Calculated properties

According to PBEsol, with HSE06's band energies, ilmenite-type lithium niobate (R$\bar{3}$) has a ρ$_{acoustic}$/ρ$_{total}$ for holes, to the nearest 5% of 5 %, a hole momentum relaxation time of 10 fs, a c-axis hole mobility (tetragonal, trigonal or hexagonal crystal) of 6 cm² V⁻¹ s⁻¹, a μ$_{h}$ (best axis, full matrix elements) of 10 cm² V⁻¹ s⁻¹, an abs(S) at n$_{h}$ = 10¹⁸ cm⁻³ (same model) of 690 μV K⁻¹ and a density of states effective mass m*$_{d}$ of holes from HSE06 bands of 7.36 m_0.
According to r2SCAN, OsAl2 (I4/mmm) has a heat of formation of -0.6 eV/atom.
According to r2SCAN, Hf$_{3}$GeO$_{8}$ (I$\bar{4}$2m) has an electronic dielectric permittivity ε$_{el}$ (r2SCAN meta-GGA) of 4.52.
At the r2SCAN with the coupling to phonons level, Sc2Cu5Ga3 (Cmc21) shows a Sommerfeld coefficient γ (r2SCAN, SOC-corrected where applicable) of 7.92 mJ/(mol K²).
At the r2SCAN level, Mg$_{2}$HfO$_{4}$ (C2/m) shows a net magnetization of 0.0 μB/atom.
At the evGW0 from r2SCAN level, CaGe$_{4}$O$_{9}$ (C2) shows a lowest direct quasiparticle bandgap at the evGW₀ level of 6.36 eV.
At the PBEsol level, Pt2Si (I4/mmm) (wavelength: 633, thickness: 10) shows a smallest principal plasma frequency ħω_p of 6.05 eV, an intermediate principal plasma energy normalized to the largest of 0.66, a R at 633 nm of 63 %, a LSPR quality factor −ε′/ε″ (λ = 633 nm) of 0.34, a L* of 82 and an a* of 0.00.
According to r2SCAN, Lu$_{3}$In$_{5}$O$_{12}$ (211) (Ia$\bar{3}$d) (remark: may be polar) has a surface energy σ of 1.3 J/m².
According to G0W0 with spin-orbit coupling, Ca$_{5}$Ga$_{2}$As$_{6}$ (Pbam) has a computed E$_{gap}$ of 0.9 eV.
According to r2SCAN, Cr$_{3}$B$_{2}$ (P4/mbm) has a highest magnetic moment on any atom of 1.08 μB, a net magnetization of 0.00 T, an absolute spin polarisation at the Fermi level of 0.00 % and an energy change from FM to the most stable non-FM ordering of -10 meV per magnetic atom.
At the r2SCAN+rVV10 level, BaNd$_{2}$S$_{4}$ (Pnma) shows a calculated density of 4.91 g/cm³ and a decomposition energy (negative if stable) of -25 meV per atom. In experiments on it, the density is 4.83 g/cm³ (CaFe2O4 type, X-ray density).
At the Boltzmann equation in r2SCAN+rVV10 level, LiSrSb (Pnma) shows a Wigner coherence term as a fraction of the total lattice thermal conductivity at 300 K (r2SCAN, Boltzmann transport) of 3.19 %, an anisotropy factor κ$_{lat}$(max)/κ$_{lat}$(min) at T = 300 K from the BTE with the r2SCAN meta-GGA of 1.61, a 300 K lattice thermal conductivity (LTC) in the lowest-κ direction from r2SCAN Boltzmann transport calculations of 2.70 W/m·K, a ⟨Γ/ω⟩ (phonon BTE, r2SCAN, 300 K) of 1.90 % and an average lattice thermal conductivity at 300 K from the Boltzmann transport equation with r2SCAN of 3.46 W/m·K.
According to r2SCAN, Sc2RuZn3 (P63/mmc) has a mean atomic volume of 16 A^3/atom.
At the perturbation theory (r2SCAN) level, LiCuIn$_{2}$Te$_{4}$ (I$\bar{4}$) shows a high-frequency dielectric constant used as input to AMSET of 8.7.
According to r2SCAN with the coupling to phonons, Ru$_{3}$Rh$_{5}$ (Pmm2) has a Sommerfeld coefficient γ (r2SCAN, SOC-corrected where applicable) of 33.10 mJ/(mol K²).
At the HSE06 level, ordered Ga$_{0.5}$Al$_{0.5}$Te (P$\bar{6}$m2) shows a smallest HSE06 direct gap between the first and second conduction bands near the band edge (up to 5 eV) of 0.23 eV.
According to r2SCAN, ScTaB4 (Immm) has a net magnetization of 0.0 μB/atom.
According to first-order quasi-harmonic phonons in HSE06 (with r2SCAN's k-mesh correction), ordered Mg$_{0.75}$Zn$_{0.25}$O (Pm$\bar{3}$m) has a quasi-harmonic atomic volume at 300 K (HSE06) of 9.57 A^3/atom and a fraction of the positive expansion contribution compensated by NTE modes (mode Grüneisen parameter γ$_{i}$ < 0) at 300 K, calculated with HSE06 of 0.00 %.
At the phonons at Γ and the response to a field (r2SCAN) level, Rb$_{2}$GeS$_{3}$ (C2/m) (temperature: 600, bands: hse06, carriers: holes, doping: 19) shows a DC dielectric constant specified in the AMSET settings of 7.3 and a polar phonon effective energy ħω_eff of 18 meV.
According to HSE06, Sr$_{6}$YRh(BO$_{3}$)$_{6}$ (R$\bar{3}$) has a heat of formation of -2.8 eV/atom.
According to r2SCAN, Na6ScTa3Si6O24 (P1) has a G of 63 GPa and a Young's modulus E of 157 GPa.
According to r2SCAN, Ba$_{3}$MgSi$_{8}$ (21$\bar{3}$1) (R32) has a surface energy σ of 0.6 J/m².
According to HSE06, ZnAl$_{2}$GeN$_{4}$ (I$\bar{4}$2m) (temperature: 300) has a HSE06 BTE lattice thermal conductivity κ$_{L}$ in the best-conducting direction at 300 K of 83.46 W/m·K, a mean phonon thermal conductivity κ$_{ph}$ at 300 K for isotopically pure material (Boltzmann transport, HSE06) of 88.83 W/m·K, a fraction of the scattering of heat-carrying phonons arising from four-phonon (4ph) processes in an HSE06 Boltzmann transport calculation at 300 K of 2.5 %, a cutoff MFP giving half of the total lattice thermal conductivity at 300 K by the BTE with the HSE06 hybrid functional of 331.8 nm, a HSE06 lattice thermal conductivity in the a direction at 300 K from the phonon BTE of 83.46 W/m·K and a bb component of the lattice thermal conductivity tensor at 300 K (BTE with HSE06 force constants) of 83.46 W/m·K.
According to Boltzmann equation in the hybrid HSE06, Y4In2O (P21/m) (remark: without scattering by electrons; metallic, and in good metals electrons carry most of the heat; the lattice part leaves out scattering by electrons, so may be too high) has a max-to-min anisotropy ratio of the phonon thermal conductivity at 300 K from HSE06 BTE calculations of 1.40, a LTC in the most thermally resistive direction at 300 K from the phonon Boltzmann equation at the HSE06 level of 1.90 W/m·K and an orientation-averaged phonon thermal conductivity at 300 K calculated with the HSE06 hybrid functional of 2.21 W/m·K.
According to PBEsol, with HSE06's band energies, CdSc$_{2}$Se$_{4}$ (Fd$\bar{3}$m) has an acoustic-phonon resistivity share ρ$_{ac}$/ρ for electrons (nearest 5%) of 0.00 %, an electron transport lifetime τ$_{tr}$ of 37 fs, an electron mobility μ$_{e}$ along the most favorable axis, from full electron–phonon matrix elements of 260 cm² V⁻¹ s⁻¹, an absolute value of the Seebeck coefficient S at n = 10¹⁸ cm⁻³ (n-type, same model) of 270 μV K⁻¹, a DOS effective mass m*$_{d}$ of electrons with HSE06 band energies of 0.24 m_0 and an n-type weighted mobility μ$_{n}$(m$_{d}$*/m$_{0}$)^(3/2) of 29 cm² V⁻¹ s⁻¹.
According to HSE06, AgCu$_{2}$NbSe$_{4}$ (P$\bar{4}$2m) has a mean atomic volume of 26 A^3/atom.
At the r2SCAN+rVV10 level, Ti$_{2}$NiB$_{2}$ (Cmmm) shows a lowest intraband plasma frequency over all polarization directions of 2.66 eV, a highest Drude plasma frequency along any direction of 4.93 eV, an intraband plasma frequency for a-axis polarisation of 4.93 eV, a plasma frequency along the b axis of 2.66 eV, a plasma frequency for light polarized along c of 4.42 eV and a root mean square Fermi velocity of 3.56 10⁵ m/s.
According to r2SCAN+D4, LuSbS$_{3}$ (P2$_{1}$/m) has a G of 18 GPa and a Young's modulus E of 46 GPa.
At the r2SCAN level, Tc$_{3}$Co (P6$_{3}$/mmc) (remark: the magnetic order is undecided) shows a highest magnetic moment on any atom of 0.92 μB, a net magnetization of 0.13 T, an absolute spin polarisation at the Fermi level of 44 % and an energy change from FM to the most stable non-FM ordering of 1 meV per magnetic atom.
According to HSE06, strontium orthostannate (Cmce) (remark: without LO-TO splitting) has a highest optical phonon frequency at Γ of 768 cm⁻¹.
According to r2SCAN+U, AgCr$_{3}$O$_{8}$ (C2/m) has a highest magnetic moment on any atom of 2.32 μB, a net magnetization of 0.00 T and an energy change from FM to the most stable non-FM ordering of -4 meV per magnetic atom.
At the r2SCAN's bands with HSE06's correction to the gap (with spin-orbit coupling) level, Zn5Se4S (I-4) (temperature: 900, carriers: holes, doping: 19) shows a computed band gap with SOC of 2.40 eV. Experiment gives ZnS0.2Se0.8 (P63mc) a band gap of 2.84 eV (nanostructure, UV-vis absorption edge).